compound & symmetry & system & method & calculated E_g [eV] & observed \\
\hline
AgAlHfNi & F4̄3m & lattice fixed to that of TiNiAgAl & LDA & 0.00 & - \\
MgO₆Ta₂ & Cmmm & - & r²SCAN & 3.01 & MgO6Ta2 (P42/mnm): optical gap 4.28 eV (at an unstated temperature, from the absorption edge in transmission, on a single crystal) \\
scheelite-type BaO₄W & I4₁/a & - & TPSSh & 5.84 & - \\
Ir₅Pt & Cmmm & - & mBEEF & 0.00 & - \\